{"formula": "MgMn₄Se₂Te₃", "sg": "#119", "case": "ferromagnetic", "xc": "r2SCAN meta-GGA", "volume per atom [Å³/atom]": 29.9}
{"formula": "Ba3Cu2P4", "sg": "C2/m", "xc": "PET-OMat-S (machine-learned potential)", "volume per atom [Å³/atom]": 23.7}
{"formula": "MgBeSi₂P₄", "sg": "#82", "xc": "HSE06 hybrid DFT", "volume per atom [Å³/atom]": 18.6}
{"formula": "Nb₃VAs₄Te₄", "sg": "#5", "case": "pressure: 8 GPa", "xc": "SevenNet-l3i5 (machine-learned potential)", "volume per atom [Å³/atom]": 19.5}
{"formula": "V₄Cr", "sg": "#166", "case": "uniaxially strained by -1% along [0001]", "xc": "MACE-MPA-0 (machine-learned potential)", "volume per atom [Å³/atom]": 12.9}
{"formula": "C49 ZrSi₂", "case": "pressure: 15 GPa", "xc": "DFT (PBEsol)", "volume per atom [Å³/atom]": 14.9, "measured": "ZrSi2 (Cmcm) at ambient pressure: volume = 16.79 Å³/atom (diffraction)"}
{"formula": "Ni3Si4", "sg": "C2/m", "case": "+1.2% biaxial strain in the (010) plane", "xc": "SevenNet-l3i5 (machine-learned potential)", "volume per atom [Å³/atom]": 12.7}
{"formula": "SnPt₂S₃Se₃", "sg": "#156", "xc": "PET-MAD-S 1.6+D3(BJ) (machine-learned potential)", "volume per atom [Å³/atom]": 21.2}
{"formula": "Hf4Ni3Co", "sg": "Pmmm", "xc": "DFT (PBEsol)", "volume per atom [Å³/atom]": 15.3}
{"formula": "Ti₃Pd₃Ge₂Si", "sg": "#44", "xc": "SevenNet-l3i5 (machine-learned potential)", "volume per atom [Å³/atom]": 17.5}
{"formula": "VPt₂Te₆", "sg": "#164", "xc": "rev-vdW-DF2", "volume per atom [Å³/atom]": 25.5}
{"formula": "Ni", "sg": "R-3m", "xc": "MS-B86bl", "volume per atom [Å³/atom]": 10.6, "measured": "Ni (Fm-3m): volume = 10.94 Å³/atom (293 K, diffraction)"}
{"formula": "GeSb₂SeTe₃", "sg": "#6", "case": "(001) biaxial strain, ε = -2%", "xc": "rev-vdW-DF2", "volume per atom [Å³/atom]": 29.4}
{"formula": "NiTa₂O₆", "sg": "#136", "xc": "r2SCAN meta-GGA", "volume per atom [Å³/atom]": 11.3, "measured": "volume = 11.33 Å³/atom (diffraction)"}
{"formula": "Lu3CP", "sg": "Cmcm", "xc": "r2SCAN+SOC", "volume per atom [Å³/atom]": 18.9}
{"formula": "Mg2GdAg", "sg": "I4/mmm", "case": "at 4.5 GPa", "xc": "vdW-DF2", "volume per atom [Å³/atom]": 21.6}
{"formula": "LaYRh₂In₄", "sg": "#12", "case": "pressure: 3 GPa", "xc": "r2SCAN meta-GGA", "volume per atom [Å³/atom]": 21.8}
{"formula": "TlInSe", "sg": "C2/m", "case": "+0.5% biaxial strain in the (001) plane", "xc": "r2SCAN meta-GGA", "volume per atom [Å³/atom]": 30.6}
{"formula": "Mn₃Pb", "sg": "#221", "xc": "DFT-LDA", "remark": "not the ground state; doubtful", "volume per atom [Å³/atom]": 13.4}
{"formula": "ZrTiCo₂", "sg": "#225", "xc": "r2SCAN meta-GGA", "volume per atom [Å³/atom]": 15.0}
{"formula": "Pb₂RuTaO₆", "sg": "#123", "xc": "DFT (PBEsol)", "volume per atom [Å³/atom]": 12.7}
{"formula": "BaSr₄SnS₆", "sg": "#12", "xc": "DFT (PBEsol)", "volume per atom [Å³/atom]": 27.2}
{"formula": "NaAgMnTe₂", "sg": "#8", "xc": "DFT (PBEsol)", "volume per atom [Å³/atom]": 26.2}
{"formula": "IF₅", "sg": "#36", "xc": "r2SCAN+D3(BJ)", "volume per atom [Å³/atom]": 15.6, "measured": "IF5 (C2/c): volume = 15.91 Å³/atom (diffraction)"}